HfTi3O8 (space group Cm); GFN1-xTB (tight binding) (remark: doubtful); CBM effective mass: 2.10 m0
W₂Mo₅CrN₈ (space group Pm, #6); DFT-PBEsol; lattice parameter a: 4.894 angstrom; unit-cell parameter b: 2.820 angstrom; c: 11.21 angstrom; density: 10.85 g/cm³; average nearest-neighbor distance: 2.124 angstrom; β (conventional cell): 90.04 °
NbWMo₅ (space group Fmm2, #42), ε_[001] = +1.6%, uniaxial; MS2; density of states within about 0.2 eV of the Fermi energy: 0.502 states/eV per atom
Sm₂Fe₁₄Ga₃C₂ (space group C2/m, #12); DFT-PBE; formation energy from the elements: -0.12 eV per atom
SnSb2Te4, sheet, +6% uniaxial strain in its plane, at right angles to a shortest lattice vector; PBE0@PBE; electron affinity χ: 4.39 eV
Pb₂NbSnO₆ (space group P4mm, #99); DFT-PBEsol; density of states within about 0.2 eV of the Fermi energy: 0.139 states/eV per atom
ZrW₂TaSi₈ (space group C222, #21); WC; density of states within about 0.4 eV of the Fermi energy: 0.311 states/eV per atom
ordered MoS₀.₅Se₁.₅, free-standing 2D crystal, uniaxially strained in-plane by +1%, normal to a shortest lattice vector; HSEsol (remark: doubtful); electron affinity χ: 3.69 eV
ZrGa2-type TiAl₂, ε_[010] = +1%, uniaxial; PET-OMAD-S (machine-learned potential); elastic strain energy: 0.697 meV atom⁻¹; longitudinal stress in uniaxial tension (+) or compression (−): 1.510 GPa
ordered Si₀.₂₅Ge₀.₇₅ (space group C2/m, #12); DFT-HSE06 (remark: doubtful: the step to a band edge, which was taken from another method's bands, may not hold here); calculated bandgap: 0.98 eV
rutile FeF₂ (space group P4₂/mnm, #136), at the lattice parameters of ZnF₂; DFT-PBE; magnetization M: 1.33 Bohr magnetons per atom [experiment: FeF2 (amorphous): saturation moment per atom = 1.3 μB (film, approximate; saturated at high field, below 21 K, magnetization)]
CrTiCP (space group Pm, #6); DFT-PBEsol; density of states within about 0.4 eV of the Fermi energy: 0.664 states/eV per atom
CuCl₂, free-standing 2D crystal, in-plane strain: +1%, biaxial; DFT-PBE (remark: doubtful); density of states within about 0.2 eV of the Fermi energy: 1.063 states/eV per atom
W₂Mo₂S₇Se (space group Pm, #6), under biaxial strain of -1% in the (001) plane; MACE-MPA-0+D3(BJ) (machine-learned potential); cell volume per atom: 17.8 Å³/atom
MgTaOs₂C₄ (space group P4mm, #99); RPBE; calculated bandgap: 0.00 eV
BaCaTi2O6 (space group Amm2); DFT-PBE; formation energy from the elements: -3.07 eV per atom
WN (space group P-6m2), on the lattice of NbN; DFT-PBE; density of states within about 0.2 eV of the Fermi energy: 0.543 states/eV per atom; Fermi velocity averaged over the Fermi surface: 6.595 10⁵ m/s
In₄Ga₄SSe₇ (space group P3m1, #156), under biaxial strain of -1.5% in the (0001) plane; SevenNet-l3i5+D3(BJ) (machine-learned potential); cell volume per atom: 26.3 Å³/atom
Mn₂GeO₄ (space group P2₁2₁2₁, #19); PBE+U; maximum local spin moment: 4.630 μB
Pb2ZrTiO6 (space group P4/mmm); DFT-r2SCAN; lattice parameter a: 4.072 angstrom; c: 8.062 angstrom; density: 8.066 g/cm³; average nearest-neighbor distance: 2.149 angstrom
CaSrZr₂O₆ (space group Cmmm, #65); WC (remark: doubtful); hole conductivity effective mass (directional harmonic mean): 1.245 m0
Pb₂TiSnO₆ (space group Fm3̄m, #225), ε_[110] = +1%, uniaxial; MACE-MPA-0 (machine-learned potential); cell volume per atom: 13.3 Å³/atom
TaSiC2 (space group P3m1); TPSS (remark: doubtful: it includes the strain energy of another functional's geometry); formation energy from the elements: -0.05 eV per atom
BiAs (space group R3m, #160); PET-OMAD-S (machine-learned potential); lowest Γ-point phonon frequency excluding acoustic modes (imaginary reported as negative): 103.3 cm⁻¹
ordered AlSb₀.₂₅As₀.₇₅ (space group P3m1, #156); PET-OMat-S (machine-learned potential); lowest Γ-point phonon frequency excluding acoustic modes (imaginary reported as negative): 46.14 cm⁻¹
Fe₂PtNi₉ (space group Cmmm, #65); DFT-PBEsol; lattice parameter a: 5.004 angstrom; unit-cell parameter b: 15.00 angstrom; c: 3.506 angstrom; density: 10.54 g/cm³; average nearest-neighbor distance: 2.448 angstrom; min. Pt–1NN distance: 2.502 angstrom
Sr₂TiMnO₆ (space group P4/mmm, #123); DFT-PBEsol (remark: not the ground state); maximum local spin moment: 2.570 μB
Mg₂ZrSnO₆ (space group Fm3̄m, #225); DFT-PBE; cell volume per atom: 13.6 Å³/atom
HfMoN₂ (space group P4/mmm, #123); DFT-PBEsol; density of states within about 0.2 eV of the Fermi energy: 0.604 states/eV per atom; Fermi velocity averaged over the Fermi surface: 5.090 10⁵ m/s
Hf₂Si₂PBr (space group P4mm, #99), at the lattice parameters of Hf₂Si₂PCl; PET-OMAD-S (machine-learned potential); G_VRH: 94.98 GPa; VRH Young's modulus: 233.4 GPa; elastic stiffness c11: 235.5 GPa; elastic stiffness c12: 102.8 GPa; elastic stiffness c13: 90.26 GPa; elastic stiffness c33: 252.8 GPa
TiO2 (space group Pnma), +2% biaxial strain in the (010) plane; PET-OMAD-S (machine-learned potential); elastic strain energy: 8.788 meV atom⁻¹; mean in-plane stress (negative in compression): 4.053 GPa
β-InSe (space group P6₃/mmc, #194), (0001) biaxial strain, ε∥ = -4.5%, ε⊥ = 0; r2SCAN+D3(BJ)-ATM (remark: without LO-TO splitting); highest optical phonon frequency at Γ: 248 cm⁻¹ [experiment: unstrained InSe (P63/mmc): highest zone-centre phonon = 227 cm⁻¹ (micro-Raman at room temperature)]